DFT results

We ran r2SCAN+rVV10 on Hg5Pb (Pmmn, orthorhombic) and found that its volume is 25 A^3/atom.

When NaNi2H3S2O10 (C2/m, monoclinic) is calculated with r2SCAN+U, the volume is 10 A^3/atom.

In experiments on Ni3(AsO4)2 (Cmce), the volume is 10.51 Å³/atom (diffraction). When orthorhombic nickel arsenate is calculated with r2SCAN+U+rVV10, the volume is 10 A^3/atom.

When CaB2C2 (I4/mcm, tetragonal) is calculated with r2SCAN, the volume is 11 A^3/atom.

Measurements on CdSe (P63mc) find a volume of 28.05 Å³/atom (diffraction). When zinc-blende cadmium selenide is calculated with r2SCAN, the volume is 29 A^3/atom.

In the lab, CuS2 (Pa-3) shows a volume of 16.17 Å³/atom (diffraction). We ran r2SCAN on copper disulfide (Pa-3, cubic) and found that its volume is 16 A^3/atom.

We ran optB86b-vdW on Sn5SbTe4 (I4/mmm) and found that its volume is 31 A^3/atom.

When AgHg2AlTe4 (I-4, tetragonal) is calculated with r2SCAN, the volume is 33 A^3/atom.

When Y2Co3 (Cmce) (no spin) is calculated with r2SCAN+rVV10, the volume is 17 A^3/atom.

When La3N2Se (P-3m1, trigonal) is calculated with r2SCAN, the volume is 21 A^3/atom.

We ran r2SCAN+rVV10 on Ac5GaTe4 (I4/m) and found that its volume is 37 A^3/atom.

When CaNiGa4 (Cmcm, orthorhombic) is calculated with r2SCAN, the volume is 17 A^3/atom.

We ran r2SCAN+rVV10 on Cs2Cd2S3 (C2/m, monoclinic) and found that its volume is 31 A^3/atom.

When LiVSiO4 (Pnma, orthorhombic) is calculated with r2SCAN+U, the volume is 10 A^3/atom.

When La2IrAu (P2_1/m, monoclinic) is calculated with r2SCAN, the volume is 26 A^3/atom.

When HfTi3N4 (Pm-3m, cubic) is calculated with r2SCAN, the volume is 10 A^3/atom.